DFT results

1. Ca5Pb4Al (P4/mmm): PET-OMAD-S (machine-learned potential) bulk modulus B$_{0}$ 34 GPa
2. MgZn4S4Te (I-4m2): TASK electron effective mass m* 0.26 m_e
3. 1T-Nb$_{2}$CS$_{2}$: HSE06+D3(BJ) average DOS within approximately ±0.2 eV of the Fermi level 0.235 states/eV per atom
4. Ti$_{3}$S (#182), constrained to the Zr$_{3}$S lattice: WC calculated VBM–CBM gap 0.00 eV [experiment: unstrained Ti3S (phase not stated): band gap 0 eV (metallic, no gap)]
5. LaNi2Al5 (Immm): DFT (PBEsol) volume per atom 16.8 Å3/atom
6. TiHg (#129): DFT (PBEsol) volume per atom 18.1 Å3/atom [experiment: TiHg (P4/mmm): volume 18.29 Å³/atom (diffraction)]
7. Fe$_{2}$PdNi$_{5}$ (#55): EAM (force field) bulk modulus B$_{0}$ 150 GPa
8. strontium hexafluorozirconate (SrZrF$_{6}$) (#225): LAK (remark: doubtful: it includes the strain energy of another functional's geometry) E$_{form}$ -4.18 eV atom⁻¹
9. Tl$_{2}$ZnF$_{4}$ (#139), under biaxial strain of +2% in the (001) plane, other dimensions fixed: hybrid DFT (HSE06) calculated min. direct gap 5.067 eV, median optical transition energy 8.803 eV, total energy per atom referenced to zero strain 2.641 meV per atom, mean in-plane stress (negative in compression) 1.565 GPa
10. Cd$_{3}$Hg$_{2}$ZnSe$_{6}$ (#156): DFT (PBEsol) ρ$_{calc}$ 6.448 g/cm³, average nearest-neighbour interatomic distance 2.593 Å, unit-cell parameter a 4.253 Å, c-axis length 21.00 Å, mean bond length between the Se site and its 4 nearest neighbours 2.613 Å
11. Ge$_{3}$SSe$_{2}$Te$_{3}$ (#156): DFT (LDA) (remark: doubtful: it includes the strain energy of another functional's geometry) E$_{form}$ -0.04 eV atom⁻¹
12. ZnCoS$_{2}$ (#115): vdW-DF2 calculated VBM–CBM gap 0.46 eV
13. Ge2Sn2S3Se (R-3m): DFT (PBEsol) E$_{form}$ -0.34 eV atom⁻¹
14. VMoNi$_{12}$In$_{2}$ (#139): DFT (r2SCAN) calculated VBM–CBM gap 0.00 eV
15. PbSn$_{2}$ZnTe$_{4}$ (#10): DFT (r2SCAN) volume per atom 30.7 Å3/atom
16. InScS$_{2}$ (#3): PET-MAD-S 1.6 (machine-learned potential) (remark: without LO-TO splitting) maximum zone-center phonon frequency (no LO-TO splitting) 388 cm⁻¹
17. Ag3P11 (Cm): r²SCANh calculated VBM–CBM gap 1.49 eV
18. Os$_{3}$Ge (#221): MVS average DOS within approximately ±0.2 eV of the Fermi level 0.670 states/eV per atom, ⟨v$_{F}$⟩ 4.521 10⁵ m/s, spin polarization near the Fermi level -57.54 %, maximum local spin moment 1.106 μB
19. Nb5Te2 (I4/mmm): mBEEF average DOS within approximately ±0.2 eV of the Fermi level 0.832 states/eV per atom
20. B2 iron monosilicide: DFT (LDA) (remark: doubtful) ⟨v$_{F}$⟩ 1.771 10⁵ m/s
21. Ti2PtAl3 (P63/mmc): WC (remark: doubtful) net magnetization 0.00 μB per atom
22. Mo$_{3}$P$_{2}$ (#127): rev-vdW-DF2 average DOS within approximately ±0.2 eV of the Fermi level 0.780 states/eV per atom
23. Fe$_{2}$Ga$_{2}$O$_{5}$ (#164), spin polarization neglected: DFT (r2SCAN) average DOS within approximately ±0.4 eV of the Fermi level 0.906 states/eV per atom
24. PbCd4Se5 (Imm2), -1.5% uniaxial strain along [001]: TM calculated min. direct gap 1.582 eV
25. Cr$_{3}$Fe$_{7}$Ni$_{2}$Pd$_{2}$ (#99): DFT (PBEsol) (remark: doubtful) calculated VBM–CBM gap 0.00 eV
26. Sc$_{2}$GaAlN$_{4}$ (#82): DFT (r2SCAN) electron effective mass m* 1.77 m_e
27. TaCo5 (C2/m): PBEsol+SOC average DOS within approximately ±0.2 eV of the Fermi level 1.182 states/eV per atom, maximum local spin moment 1.354 μB, maximum absolute m$_{orb}$ over all atomic sites 0.065 μB
28. La$_{2}$AgPb (#225): DFT (PBEsol) elastic stiffness coefficient c$_{44}$ 22.38 GPa, polycrystalline Poisson's ratio ν (Hill average) 0.384, polycrystalline longitudinal sound velocity 2.972 km/s, transverse acoustic velocity v$_{T}$ in polycrystalline form 1.290 km/s, Debye temperature (elastic) 141.4 K
29. C6H6Te6 (P21/c): rVV10 calculated VBM–CBM gap 1.56 eV
30. GaIn$_{5}$As$_{3}$Sb$_{3}$ (#25), +3.6% [100] uniaxial strain: hybrid DFT (HSE06) calculated VBM–CBM gap 0.18 eV
31. 3R-molybdenum diselenide, under uniaxial strain of +2% in the [0001] direction, other dimensions fixed: LAK direction-averaged hole mass m$_{h}$ (harmonic mean) 1.009 m_e [experiment: MoSe2 (phase not stated): hole mass 0.75 m_e (monolayer, spin-resolved, heavier of two spin-split valence bands)]
32. MgHg2Hf3Ti3Ag3 (Cmm2): r²SCAN+SOC average DOS within approximately ±0.4 eV of the Fermi level 0.564 states/eV per atom